First-principles data

Crystal	Space group	Case	Functional	Remark	Result	measured
Mn3Ge5	P-4n2	-	r2SCAN	-	V/N 15.1 Å³/atom	-
Li2In2GeSe6	Cc	-	HSE06	-	calculated bandgap 2.16 eV	band gap = 2.3 eV (powder)
SrBi2O4	C2/m	(100) surface	r²SCAN+rVV10	-	semilocal electron affinity χ = E_vac − E_C 1.74 eV; semilocal ionisation potential IP = E_vac − E_V 4.82 eV	-
BiPt2O4	No. 2	-	r2SCAN	-	calculated bandgap 0.00 eV	-
cubic strontium zirconate	No. 221	-	r2SCAN	-	volumetric mass density 5.28 g cm⁻³; formation energy with respect to competing phases 51 meV per atom; cohesive energy 6.74 eV/atom	density = 5.48 g/cm³ (cubic perovskite, pycnometry)
KNa2CuO2 (101)	No. 107	-	r2SCAN	may be polar	E_surf 0.52 J/m²	-
PrCuSe2	No. 14	-	HSE06	4f levels left out	calculated E_g (direct) 1.60 eV; calculated band gap including spin-orbit coupling 1.53 eV	-
ZnB2Se4	No. 82	-	r²SCAN+rVV10	-	magnetic moment 0.00 μB per atom	-
Pt2HgBi	No. 187	-	r²SCAN+rVV10	-	shear modulus of elasticity 32 GPa; Young's modulus of elasticity 90 GPa	-
Zn8(SO)(O2)7	No. 146	-	r²SCANh	-	enthalpy of formation -0.85 eV/atom	-
Ta2Be17	R-3m	-	r2SCAN	-	compression modulus 148 GPa	-
calcium zinc oxysulfide	No. 186	In substituting for Ca (In_{Ca})	the study of a defect (r²SCAN, against HSE06's band edges)	-	formation energy of the defect with the Fermi level at mid-gap, under growth conditions that favour it 0.59 eV	-
RbLa2Se3	No. 194	-	r2SCAN	-	magnetic moment 0.00 μB per atom	-
platinum monoboride	No. 166	B self-interstitial (B_{i})	r2SCAN	-	interstitial boron binding energy -0.14 eV; volume occupied by a single inserted B atom 10.0 Å^3; change in the cell's net magnetic moment due to a single boron interstitial 0.00 μB	-
HfSn2	P6222	-	r2SCAN	-	magnetic moment 0.00 μB per atom	-
orthorhombic calcium zirconate	No. 62	-	G₀W₀@r²SCAN	-	calculated E_g^G₀W₀ 6.30 eV	-
BeIn2Te4	No. 82	-	r²SCAN+rVV10	-	compression modulus 34 GPa	-
strontium fluoroiodide	No. 129	-	r²SCAN+rVV10	-	V/N 26.4 Å³/atom	-
Bi2GeTe4	No. 166	-	G₀W₀@r²SCAN	-	calculated E_g^G₀W₀ 0.77 eV	band gap = 0.18 eV
Fe3Zn4	P63/m	(0001) surface, slab: large	r2SCAN	-	meta-GGA (r2SCAN) adsorption energy for *C 2.51 eV; meta-GGA (r2SCAN) adsorption energy for *O -0.69 eV; r2SCAN-calculated ΔΔE_ads(C − O) 3.20 eV	-
Cd3TeS2	Fdd2	-	the Wannier-Mott model (on r²SCAN's masses and permittivity)	by the Wannier-Mott model	calculated E_b of the optical-gap exciton 0.03 eV	-
Ta4MoFe	Cmmm	-	r2SCAN	-	maximum on-site magnetic moment 1.63 μB; μ_0M_s 0.00 T; spin polarization ratio at the Fermi energy (absolute value) 0.00 %; energetic preference for ferromagnetism over the lowest-lying alternative ordering -18 meV per magnetic atom	-
RuSb16Si16Te47	No. 1	-	HSE06	-	calculated bandgap 0.00 eV	-
GdYO2	No. 194	He at an interstitial site (He_{i})	r2SCAN	-	interstitial helium binding energy -1.25 eV; volume occupied by a single inserted He atom 3.6 Å^3; change in the cell's net magnetic moment due to a single helium interstitial 0.06 μB	-